| Compound | Space group | System | Method | Remark | Volume per atom [Å^3/atom] | experiment |
|---|---|---|---|---|---|---|
| GeHfRu | #62 | (100) biaxial strain, ε = +1% | DFT (PBEsol) | - | 16.3 | - |
| skutterudite LaRu₄Sb₁₂ | - | -0.75% uniaxial deformation along [001] | PET-OMAD-S (machine-learned potential) | - | 23.3 | - |
| PbRb₂Te₂ | #72 | (001) biaxial strain, ε = -0.75% | hybrid DFT (HSE06) | - | 47.4 | - |
| CsRb2TcO4 | I-42m | - | DFT (r2SCAN) | doubtful: the cells may be in different spin or electronic states, so their differences needn't come from the stated change | 21.7 | - |
| Ga₄Pd₂Sc | #166 | - | HSE12s | - | 16.8 | - |
| Hf6ZrTiN2 | P4/mmm | P4/mmm order with 67% unlike pairs | DFT (PBEsol) | - | 17.4 | - |
| C₂₂H₁₄N₂ | #14 | at 3 GPa | HSE06+D3(BJ) | - | 8.0 | C22H14N2 (P21/c) at ambient pressure: volume = 9.59 Å³/atom (293 K, diffraction) |
| InAl4N2P3 | R3m | +1% biaxial strain in the (0001) plane | optPBE-vdW | - | 18.0 | - |
| BCSi₂Ti₆ | #12 | - | DFT (PBEsol) | - | 13.6 | - |
| As₄BGaIn₂ | #121 | - | PBEsol0 | - | 22.1 | - |
| Ac₂CdO₄ | #139 | - | SevenNet-0 (machine-learned potential) | - | 17.1 | - |
| Nb₂NiRu₆Ta₃ | #99 | - | SevenNet-l3i5 (machine-learned potential) | - | 15.6 | - |
| C₁₀H₈Br₂F₂Sb₂Pt | #2 | (100) biaxial strain, ε = +1% | rVV10 | - | 13.8 | - |
| Al₄NiPt₂ | #12 | - | DFT (PBEsol) | - | 14.7 | - |
| C₈H₇ClO₂Ru | #2 | - | r²SCAN+rVV10 | - | 11.4 | - |
| Ag₉Cu | #12 | - | EAM (force field) | - | 16.6 | - |